Calculated properties

- Ga2 La1 Mg1 Ni2 (P-3m1), at 9 GPa: PET-OMat-S (machine-learned potential) (remark: without LO-TO splitting) top zone-centre optical mode 329 1/cm
- Nb1 P2 (C2/m), +1% biaxial strain in the (001) plane: PET-OMat-S (machine-learned potential) (remark: without LO-TO splitting) top zone-centre optical mode 389 1/cm
- NaTiSe2 (I-4m2): r²SCAN (remark: without LO-TO splitting) top zone-centre optical mode 321 1/cm
- WTi2MoC4 (R3m): MACE-MPA-0 (machine-learned potential) (remark: without LO-TO splitting) top zone-centre optical mode 677 1/cm
- As4 Ga5 P1 (I-4m2), +1.6% biaxial strain in the (001) plane, other dimensions held: HSE (remark: without LO-TO splitting) top zone-centre optical mode 348 1/cm
- Ti2IrN (R-3m): r²SCAN (remark: without LO-TO splitting) top zone-centre optical mode 598 1/cm
- Ca1 Cu1 La1 Pd1 (F-43m): MACE-MPA-0 (machine-learned potential) (remark: without LO-TO splitting) top zone-centre optical mode 154 1/cm
- Cd1 Pt5 (Cmmm): PET-OMAD-S (machine-learned potential) (remark: without LO-TO splitting) top zone-centre optical mode 192 1/cm
- hexagonal ZnTe (P6_3mc), +3% biaxial strain in the (11-20) plane: GGA-PBEsol (remark: without LO-TO splitting) top zone-centre optical mode 173 1/cm; vs expt.: unstrained ZnTe (F-43m): highest zone-centre phonon = 176.8 cm⁻¹ (inelastic neutron scattering at room temperature)
- Ge1 O4 Sn1 (I-4m2), -1% biaxial strain in the (001) plane: GGA-PBEsol (remark: without LO-TO splitting) top zone-centre optical mode 805 1/cm
- Pt1 V5 (Cmmm): SevenNet-0 (machine-learned potential) (remark: without LO-TO splitting) top zone-centre optical mode 244 1/cm
- Al4 Ti3 W1 (C2): GGA-PBEsol (remark: without LO-TO splitting) top zone-centre optical mode 404 1/cm
- Ba3 O7 Ti2 (Fmm2), at 7.5 GPa: r²SCAN (remark: without LO-TO splitting) top zone-centre optical mode 650 1/cm
- Hf1 Ir1 Li1 Si1 (F-43m): PET-OMat-S (machine-learned potential) (remark: without LO-TO splitting) top zone-centre optical mode 408 1/cm
- chalcopyrite CdSiAs2, +2% biaxial strain in the (100) plane, other dimensions held: GGA-PBEsol (remark: without LO-TO splitting) top zone-centre optical mode 362 1/cm
- Al4PAs2Sb (I-42m), +3% uniaxial strain along [100], other dimensions held: GGA-PBEsol (remark: without LO-TO splitting) top zone-centre optical mode 389 1/cm
- Cd2Al2S2Se3 (P-3m1): PBEsol+D3(BJ) (remark: without LO-TO splitting) top zone-centre optical mode 563 1/cm
- Ba2 Ca1 S3 (Immm): MACE-MPA-0 (machine-learned potential) (remark: without LO-TO splitting) top zone-centre optical mode 213 1/cm
- chalcopyrite-type ZnSnSb2: PET-OMAD-S (machine-learned potential) (remark: without LO-TO splitting) top zone-centre optical mode 203 1/cm
- B3 BeTe, -0.75% uniaxial strain along [110]: HSE (remark: without LO-TO splitting) top zone-centre optical mode 480 1/cm; vs expt.: BeTe (F-43m): highest zone-centre phonon = 461 cm⁻¹ (film, Raman scattering)
- Cd1 N2 Si1 (I-42d), at 6 GPa: PET-OMAD-S+D3(BJ) (machine-learned potential) (remark: without LO-TO splitting) top zone-centre optical mode 932 1/cm
- Ag1 Al2 Au1 O4 (P-6m2), at 2.5 GPa: r²SCAN (remark: without LO-TO splitting) top zone-centre optical mode 812 1/cm
- Cd1 In1 Li1 Se3 (Cm), +1.2% biaxial strain in the (001) plane: GGA-PBEsol (remark: without LO-TO splitting) top zone-centre optical mode 378 1/cm
- Ag1 Al2 Pd1 Ta2 (C2/m), on the lattice of Ta2CuPdAl2: HSE (remark: without LO-TO splitting) top zone-centre optical mode 507 1/cm
- Hf1 S2 (R-3m): vdW-DF2 (remark: without LO-TO splitting) top zone-centre optical mode 312 1/cm; vs expt.: Hf1 S2 (1T, P-3m1): highest zone-centre phonon = 340.2 cm⁻¹ (300 K, Raman scattering)
- Ti5Pd (Cmmm), +2% uniaxial strain along [100]: GGA-PBEsol (remark: without LO-TO splitting) top zone-centre optical mode 270 1/cm
- O2 Pb1 (I4_1/amd), +1.5% biaxial strain in the (100) plane: GGA-PBEsol (remark: without LO-TO splitting) top zone-centre optical mode 615 1/cm; vs expt.: unstrained O2 Pb1 (P42/mnm): highest zone-centre phonon = 653 cm⁻¹ (Raman)
- Al1 In1 S3 (R32): PET-OMAD-S (machine-learned potential) (remark: without LO-TO splitting) top zone-centre optical mode 368 1/cm
- Hf2 S1 Se5 Sn1 (P3m1): HSE06+D3(BJ) (remark: without LO-TO splitting) top zone-centre optical mode 314 1/cm
- VWRhPt (Pmmm), +1.5% shear strain between [100] and [001]: PET-OMat-S (machine-learned potential) (remark: without LO-TO splitting) top zone-centre optical mode 229 1/cm
- N1 P1 Y10 (P2/m), +1% biaxial strain in the (001) plane: PET-OMat-S (machine-learned potential) (remark: without LO-TO splitting) top zone-centre optical mode 366 1/cm
- As2 Ca1 Sr1 Zn1 (Cmc2_1): HSE (remark: without LO-TO splitting) top zone-centre optical mode 255 1/cm